1. millerite (nickel(II) sulfide): GGA-PBEsol bulk modulus B<sub>0</sub> 145 GPa [expt.: bulk modulus 111 GPa (single crystal, single-crystal X-ray diffraction to 34.7 GPa)]
2. ordered PbGe<sub>0.5</sub>Si<sub>3.5</sub> (R3m): GGA-PBEsol bulk modulus B<sub>0</sub> 66 GPa
3. YAuZn<sub>2</sub>Ge (I4mm): PET-OMat-S (machine-learned potential) bulk modulus B<sub>0</sub> 85 GPa
4. Cu2SnSTe2 (Cmc21): MACE-MPA-0 (machine-learned potential) bulk modulus B<sub>0</sub> 42 GPa
5. Ti3HfAl2C2 (P3m1): HSE bulk modulus B<sub>0</sub> 149 GPa
6. NbTa<sub>2</sub>Ru<sub>3</sub> (Cmmm): HSE bulk modulus B<sub>0</sub> 244 GPa
7. Ag<sub>2</sub>InScO<sub>4</sub> (P-3m1): GGA-PBEsol bulk modulus B<sub>0</sub> 131 GPa
8. TiPtSi (F-43m): r²SCAN bulk modulus B<sub>0</sub> 180 GPa